{"formula": "MnV2O4", "sg": "I41/amd", "measured": "MnV2O4 (Fd-3m): ordered moment 4.2 μB (for Mn, roughly, at 5 K, by neutron diffraction, on a powder)", "xc": "MGGAC", "remark": "not the ground state", "density of states within about 0.4 eV of the Fermi level [states/eV per atom]": 0.535, "spin polarisation near the Fermi level [%]": 99.95, "largest spin moment on one atom [μB]": 4.474}
{"formula": "Ru₄Zn₂GaGe", "sg": "P4/mmm", "xc": "r²SCAN+SOC", "density of states within about 0.4 eV of the Fermi level [states/eV per atom]": 0.968}
{"formula": "RhPdCu₆", "sg": "P4/mmm", "case": "neutral antisite rhodium on the copper sublattice (next to 8 Cu, 2 Pd and 2 Rh), supercell of 32 atoms", "xc": "DFT-r2SCAN", "density of states within about 0.4 eV of the Fermi level [states/eV per atom]": 0.686}
{"formula": "UGeTe", "sg": "I4/mmm", "case": "neutral U vacancy, 30-atom cell", "xc": "DFT (LDA)", "density of states within about 0.4 eV of the Fermi level [states/eV per atom]": 1.958, "spin polarisation near the Fermi level [%]": 58.73, "net spin moment of the cell [μB]": 13.2, "largest spin moment on one atom [μB]": 1.494}
{"formula": "double perovskite NaLaFeWO₆", "case": "zirconium incorporated on the lanthanum sublattice, site fraction 1/4", "xc": "DFT-HSE06", "density of states within about 0.4 eV of the Fermi level [states/eV per atom]": 0.001, "net spin moment of the cell [μB]": 15, "largest spin moment on one atom [μB]": 3.604}
{"formula": "CoAl₃", "sg": "P6₃/mmc", "case": "neutral cobalt-site vacancy, supercell of 32 atoms", "xc": "AM05", "density of states within about 0.4 eV of the Fermi level [states/eV per atom]": 0.280}
{"formula": "PbO₂", "sg": "Pnma", "case": "tantalum incorporated on the lead sublattice, site fraction 1/8", "xc": "TM", "density of states within about 0.4 eV of the Fermi level [states/eV per atom]": 0.084}
{"formula": "TiV₃C₂Ge₂", "sg": "P3m1", "case": "neutral vanadium-site vacancy (site 3 of 3), supercell of 32 atoms", "xc": "DFT-PBEsol", "density of states within about 0.4 eV of the Fermi level [states/eV per atom]": 0.541}
{"formula": "ordered Ba₀.₅Sr₀.₅Zn", "sg": "R3m", "case": "neutral barium-site vacancy, supercell of 28 atoms", "xc": "DFT-HSE06", "density of states within about 0.4 eV of the Fermi level [states/eV per atom]": 0.772}
{"formula": "ScHCl", "sg": "R-3m", "case": "neutral H vacancy, 24-atom cell", "xc": "vdW-DF3-opt2", "density of states within about 0.4 eV of the Fermi level [states/eV per atom]": 0.148}
{"formula": "ScFe₈Al₃", "sg": "P3m1", "xc": "DFT-r2SCAN", "density of states within about 0.4 eV of the Fermi level [states/eV per atom]": 0.671, "spin polarisation near the Fermi level [%]": -30.98, "largest spin moment on one atom [μB]": 2.549}
{"formula": "MnPdNi₃", "sg": "Cm", "xc": "GAM", "density of states within about 0.4 eV of the Fermi level [states/eV per atom]": 1.152, "spin polarisation near the Fermi level [%]": -58.66, "largest spin moment on one atom [μB]": 3.385}
{"formula": "InAl₂N₂As", "sg": "Cm", "case": "carbon incorporated on the nitrogen sublattice (site 1 of 4), site fraction 1/12", "xc": "optB88-vdW", "density of states within about 0.4 eV of the Fermi level [states/eV per atom]": 0.067}
{"formula": "TaNb3As2P2", "sg": "C2", "xc": "mBEEF", "density of states within about 0.4 eV of the Fermi level [states/eV per atom]": 0.237}
{"formula": "CuCoNiS₄", "sg": "Imma", "case": "neutral antisite cobalt on the nickel sublattice, supercell of 28 atoms", "xc": "r²SCAN+rVV10", "density of states within about 0.4 eV of the Fermi level [states/eV per atom]": 0.357}
{"formula": "ThCo₉Si₂", "sg": "I4₁/amd", "xc": "DFT-PBEsol", "density of states within about 0.4 eV of the Fermi level [states/eV per atom]": 1.246, "spin polarisation near the Fermi level [%]": -36.20, "largest spin moment on one atom [μB]": 0.977}
{"formula": "TiNbSe", "sg": "P4/nmm", "case": "bromine incorporated on the selenium sublattice, site fraction 1/8", "xc": "HSE06+D3(BJ)", "density of states within about 0.4 eV of the Fermi level [states/eV per atom]": 0.426}
{"formula": "Pt₂B", "sg": "P6₃/mmc", "case": "hafnium incorporated on the platinum sublattice, 6.25% Hf doping", "xc": "BEEF-vdW", "density of states within about 0.4 eV of the Fermi level [states/eV per atom]": 0.388}
{"formula": "TiMo₅Pt₂", "sg": "P4̄m2", "xc": "OFR2", "density of states within about 0.4 eV of the Fermi level [states/eV per atom]": 1.020}
{"formula": "ordered Ta₀.₅Nb₀.₅Mo₂P₃", "sg": "P6̄m2", "xc": "DFT-HSE06", "density of states within about 0.4 eV of the Fermi level [states/eV per atom]": 0.363}
{"formula": "BaMo₆Te₈", "sg": "R3̄", "case": "neutral interstitial carbon, supercell of 30 atoms", "xc": "DFT-r2SCAN", "remark": "doubtful: the average over energy may be far from the value at the Fermi level itself, and can even change the other way", "density of states within about 0.4 eV of the Fermi level [states/eV per atom]": 0.283}
{"formula": "PdNb₂Te₄Se₂", "sg": "Cm", "xc": "rev-vdW-DF2", "density of states within about 0.4 eV of the Fermi level [states/eV per atom]": 0.287}
{"formula": "Ca₄Sn₂N", "sg": "I4₁/amd", "xc": "DFT-r2SCAN", "density of states within about 0.4 eV of the Fermi level [states/eV per atom]": 0.449}
{"formula": "Ti₃MnRh₂", "sg": "P4/mmm", "case": "neutral antisite titanium on the manganese sublattice, supercell of 24 atoms", "xc": "MVS", "density of states within about 0.4 eV of the Fermi level [states/eV per atom]": 0.806}
{"formula": "Ti₂V₂C₃N", "sg": "R3̄m", "xc": "DFT-r2SCAN", "density of states within about 0.4 eV of the Fermi level [states/eV per atom]": 0.433}
{"formula": "La₃ZnCd₂Ga₉", "sg": "F222", "xc": "DFT-PBEsol", "remark": "doubtful: it relaxed to a cell whose proportions differ from the given one's by over 8%", "density of states within about 0.4 eV of the Fermi level [states/eV per atom]": 0.334, "energy of mixing from LaZnGa3 and LaCdGa3 in the I-4m2 structure [meV/atom]": 0.821}
{"formula": "Ta3NbMo4", "sg": "P4/mmm", "xc": "GAM", "density of states within about 0.4 eV of the Fermi level [states/eV per atom]": 0.864}
{"formula": "Pt5Pd2Zn", "sg": "I4/mmm", "xc": "DFT-PBEsol", "density of states within about 0.4 eV of the Fermi level [states/eV per atom]": 0.963}
{"formula": "Y₅Ir₂Ga", "sg": "Fmmm", "case": "hafnium incorporated on the yttrium sublattice (3-fold site), site fraction 1/20", "xc": "SOGGA", "density of states within about 0.4 eV of the Fermi level [states/eV per atom]": 0.948}
{"formula": "NaGe₆", "sg": "Cmcm", "xc": "HSE03", "density of states within about 0.4 eV of the Fermi level [states/eV per atom]": 0.280}
{"formula": "TiTaRuCo", "sg": "Pmmm", "case": "W substituting for Ta, 1 in 8", "xc": "TM", "density of states within about 0.4 eV of the Fermi level [states/eV per atom]": 0.597, "spin polarisation near the Fermi level [%]": 37.84, "net spin moment of the cell [μB]": 13.83, "largest spin moment on one atom [μB]": 1.460}
{"formula": "LaYPS", "sg": "R3m", "xc": "HSEsol", "density of states within about 0.4 eV of the Fermi level [states/eV per atom]": 0.270}